Computed values

When Mg3Sn2ZnO6 in P4mm (at 3 GPa) is calculated with rev-vdW-DF2, the calculated direct gap Eg,dir is 1.752 eV.
When Co2InBi2 in P21/m is calculated with PET-OMat-S (machine-learned potential) (remark: without LO-TO splitting), the highest phonon wavenumber at q = 0 (without LO–TO splitting) is 203 cm-1.
We ran r2SCAN on WAs in Pnma, #62 and found that its DOS within ~0.2 eV of EF is 0.412 states/eV per atom.
We ran WC on HfTi2C2 in P3m1 (remark: doubtful: it includes the strain energy of another functional's geometry) and found that its heat of formation is -0.73 eV per atom.
We ran r2SCAN on LiCdBN2 in I-4m2 and found that its second-order elastic constant C13 is 70.82 GPa, its second-order elastic constant C33 is 148.8 GPa, its second-order elastic constant C44 is 9.78 GPa, its νH is 0.393, its longitudinal sound velocity vl (polycrystalline) is 5.496 km s⁻¹ and its polycrystalline transverse sound velocity is 2.308 km s⁻¹.
When Ba2OPo in P4/nmm, #129 is calculated with PET-MAD-S 1.6 (machine-learned potential), the wavenumber of the lowest-lying optical phonon at the Brillouin zone centre (negative if imaginary) is 52.50 cm-1.
We ran r2SCAN on LiSb3O4Cl2 in Amm2 and found that its electron band mass is 0.57 m_0.
We ran HSE06 on Ti2MoSi2 in P4/mbm and found that its V/N is 14.6 Å3/atom.
We ran GW (G₀W₀@r²SCAN) on SbInO3 in Pnma, #62 (+1.2% shear strain between [010] and [001]) and found that its calculated electronic band gap is 2.86 eV.
We ran MACE-MPA-0 (machine-learned potential) on LaPd6Pb in P4/mmm, #123 and found that its K0 is 118 GPa.
When NiCo3Ge3Si in R3, #146 (-2.4% biaxial strain in the (10-10) plane) is calculated with HSE06, the DOS within ~0.2 eV of EF is 0.272 states/eV per atom, the E(ε) − E(0) is 15.56 meV per atom and the mean in-plane stress (negative in compression) is -9.278 GPa.
We ran r2SCAN on Cs2PdF6 in Fm-3m and found that its V/N is 20.3 Å3/atom. As measured, Cs2PdF6 (Fm-3m) has a volume of 20.25 Å³/atom (diffraction).
We ran PBEsol on NaCuIn2Se2Te2 in C2, #5 and found that its heat of formation is -0.44 eV per atom.
We ran TPSS on SnTiO3 in I4/m, #87 (on the lattice of PbTiO3) and found that its calculated electronic band gap is 1.36 eV. As measured, unstrained SnTiO3 (R-3) has a band gap of 1.82 eV (powder, diffuse reflectance).
We ran HSE06 on Ca5PdAg4 in P4/mmm and found that its K0 is 38 GPa.
We ran r²SCAN+D3(BJ) on C13H12Cl2N2OZn in P-1 (remark: doubtful: the cell isn't fully relaxed) and found that its mh* (harmonic average over directions) is 5.992 m_0.
We ran r2SCAN on Co4Ni2Pd3 in Immm, #71 (on the lattice of Ir4Ni2Pd3) and found that its mean distance to the closest neighbouring atom is 2.555 Å and its ⟨d⟩ from the Co site to its 12 NNs is 2.679 Å.
We ran HSE06 on beta-cristobalite silicon(IV) oxide in I-42d, #122 and found that its calculated electronic band gap is 7.59 eV. When SiO2 (phase not stated) is measured, the band gap is 9.2 eV.
When K2LaRuO6 in Fm-3m, #225 is calculated with PBEsol (remark: without LO-TO splitting), the highest phonon wavenumber at q = 0 (without LO–TO splitting) is 792 cm-1.
We ran evGW0@r²SCAN on LiAgAlInS4 in I-4 and found that its calculated electronic band gap is 3.43 eV.
When Hg3Zn2CdS3Se3 in Cm is calculated with PBEsol, the V/N is 24.8 Å3/atom.
We ran mBJ on Sr2SeI2 in R-3m and found that its calculated electronic band gap is 3.88 eV.
When BaAg2 in Cmmm is calculated with PBEsol, the density ρ is 6.924 g/cm^3, the mean distance to the closest neighbouring atom is 3.009 Å, the length of lattice vector a is 4.797 Å, the b-axis lattice constant is 8.309 Å, the lattice constant c is 4.248 Å and the ⟨d⟩ from the Ag site to its 4 NNs is 2.950 Å.
When Pt7In3 in C2/m, #12 (-1.6% uniaxial strain along [010]) is calculated with AM05, the DOS within ~0.2 eV of EF is 0.543 states/eV per atom.
When Ac2SH4 in R-3m is calculated with PBEsol, the wavenumber of the lowest-lying optical phonon at the Brillouin zone centre (negative if imaginary) is 65.25 cm-1, the average electronic part of the relative permittivity is 6.424, the isotropically averaged refractive index n(λ → ∞) is 2.534 and the refractive index difference ne − no is -0.058.
We ran PET-OMat-S (machine-learned potential) on BaLaRu2O6 in P4/mmm and found that its second-order elastic constant C44 is 53.03 GPa, its νH is 0.338, its longitudinal sound velocity vl (polycrystalline) is 5.731 km s⁻¹, its polycrystalline transverse sound velocity is 2.838 km s⁻¹ and its θD^el is 403.8 K.
When Co4Pd3Ni3 in P3m1, #156 is calculated with rVV10, the net spin moment is 0.98 μ_B/atom.
We ran SevenNet-0 (machine-learned potential) on B7N5P2 in R3m (remark: without LO-TO splitting) and found that its highest phonon wavenumber at q = 0 (without LO–TO splitting) is 1194 cm-1.
We ran r2SCAN on PbS in Pm-3m (at 1.5 GPa) and found that its mean carrier speed at the Fermi energy is 4.178 10⁵ m/s.
When C7H6Cl4N2O2 in Cc, #9 (at 2 GPa) is calculated with HSE06+D3, the first-shell C bond distance (max.) is 1.564 Å and the (V − V0)/V0 is -11.11 %.
When NaLi2IrH6 in P-3m1, #164 is calculated with LDA, the V/N is 10.9 Å3/atom.
We ran PET-OMAD-S (machine-learned potential) on Au2AgCu2In2 in C2/m (remark: without LO-TO splitting) and found that its highest phonon wavenumber at q = 0 (without LO–TO splitting) is 162 cm-1.